First-principles data

Calculations on tetragonal Zr4NiCu3 in P4/mmm with r2SCAN+rVV10 yield a volume per atom of 17 Å3/atom.
Calculations on hexagonal zinc monosulfide in P6222 with rev-vdW-DF2 yield a volume per atom of 18 Å3/atom. When ZnS (8-layer polytype, P63mc) is measured, the volume is 19.71 Å³/atom (diffraction).
With BLYP, we obtain for rhombohedral BaPtZnIn in R3m a volume per atom of 28 Å3/atom.
Calculations on rhombohedral KMg2Cd2As3 in R-3m with PET-OMat-S (machine-learned potential) yield a volume per atom of 26 Å3/atom.
With HISS+SOC, we obtain for hexagonal MgCu2Zn3 in P6/mmm a volume per atom of 15 Å3/atom.
Calculations on hexagonal BaHSI in P63mc with MS0 yield a volume per atom of 34 Å3/atom.
Calculations on HfSn4S6Se4 in P3m1 (+0.75% biaxial strain in the (0001) plane) with r2SCAN+D3(BJ)-ATM yield a volume per atom of 25 Å3/atom.
With optB88-vdW, we obtain for rhombohedral Y2ZrN2 in R-3m a volume per atom of 17 Å3/atom.
Calculations on monoclinic Cs2RbNbSe3Te in Cm with r2SCAN yield a volume per atom of 41 Å3/atom.
With PBEsol, we obtain for orthorhombic In6P3As2Sb in Pmm2 a volume per atom of 28 Å3/atom.
Calculations on LuZr2N3 in P-3m1 with PBEsol yield a volume per atom of 12 Å3/atom.
With PET-OMAD-S+D3(BJ) (machine-learned potential), we obtain for MoWSeS3 in Cm a volume per atom of 17 Å3/atom.
With PBEsol, we obtain for rhombohedral Pt3Si2 in R-3m a volume per atom of 16 Å3/atom.
Calculations on B2 NiMn (+1.5% uniaxial deformation along [111]) with r2SCAN-L yield a volume per atom of 13 Å3/atom. When unstrained NiMn (Pm-3m) is measured, the volume is 13.23 Å³/atom (diffraction).
Calculations on RuAl in P2/m with rev-vdW-DF2 yield a volume per atom of 14 Å3/atom. When RuAl (Pm-3m) is measured, the volume is 13.39 Å³/atom (diffraction).
With PBEsol+U, we obtain for trigonal CdHg2Zn3Te6 in P3m1 a volume per atom of 31 Å3/atom.